{"formula": "Ti4AlC2As", "sg": "P-6m2", "case": "uniaxial strain ∥ [1-100]: +1%", "xc": "DFT (r2SCAN)", "a-axis length [Å]": 3.145, "c-axis lattice parameter [Å]": 12.86, "ρ [g cm⁻³]": 4.819, "mean distance to the closest neighbouring atom [Å]": 2.287, "minimum distance from Ti to its nearest neighbors [Å]": 2.128, "maximum first-shell bond length around titanium [Å]": 2.157}
{"formula": "In5GaSb6", "sg": "C2/m", "case": "at a pressure of 2 GPa", "xc": "DFT-PBE", "volume per atom [A^3/atom]": 27.2}
{"formula": "Bi2InGaO6", "sg": "P-3m1", "xc": "SevenNet-l3i5 (machine-learned potential)", "remark": "without LO-TO splitting", "ω_max(Γ) [cm^-1]": 514}
{"formula": "ScBi2AlO6", "sg": "R3", "case": "+3% equibiaxial strain in (0001)", "xc": "DFT-PBEsol", "strain-induced change in total energy [meV/atom]": 21.51, "average in-plane stress (tensile positive) [GPa]": 9.283}
{"formula": "MnPtNi2", "sg": "Pmm2", "xc": "SevenNet-0 (machine-learned potential)", "K0 [GPa]": 170}
{"formula": "Hg2TeS", "sg": "P-4m2", "xc": "Stillinger-Weber (force field)", "remark": "without LO-TO splitting", "ω_max(Γ) [cm^-1]": 332}
{"formula": "Cs2SiS4", "sg": "C2/m", "xc": "DFT-PBE", "electron effective mass [m_e]": 2.80}
{"formula": "TiSTe", "case": "two-dimensional crystal, +0.75% in-plane uniaxial strain perpendicular to the shortest lattice vector", "xc": "DFT-PBEsol", "D(E) averaged from about 0.2 eV below to about 0.2 eV above EF [states/eV per atom]": 0.302, "strain-induced change in total energy [meV/atom]": 0.188, "uniaxial stress (tension positive) [N/m]": 0.453}
{"formula": "Cu", "sg": "Fm-3m", "case": "at 16 GPa", "expt.": "Cu (cubic, Fm-3m) at ambient pressure: density 8.96 g/cm³ (298 K); Cu (fcc, Fm-3m) at ambient pressure: a = 3.62 Å", "xc": "DFT-PBEsol", "a-axis length [Å]": 3.474, "ρ [g cm⁻³]": 10.07, "mean distance to the closest neighbouring atom [Å]": 2.456, "minimum distance from Cu to its nearest neighbors [Å]": 2.456, "maximum first-shell bond length around copper [Å]": 2.456, "(V − V0)/V0 [%]": -7.623}
{"formula": "zinc-blende GaP", "sg": "F-43m", "expt.": "volume 20.24 Å³/atom (diffraction)", "xc": "PET-OMAD-S (machine-learned potential)", "volume per atom [A^3/atom]": 20.1}
{"formula": "Ge2CO2", "sg": "I-4m2", "case": "+0.5% equibiaxial strain in (001)", "xc": "PBE+D3(BJ)", "lowest ω_opt(Γ) (< 0 if imaginary) [cm^-1]": 163.0, "mean clamped-ion dielectric constant": 5.099}
{"formula": "Pd3Ru2PtSi3", "sg": "Amm2", "case": "+2% biaxial strain in the (001) plane", "xc": "LAK", "D(E) averaged from about 0.2 eV below to about 0.2 eV above EF [states/eV per atom]": 0.490}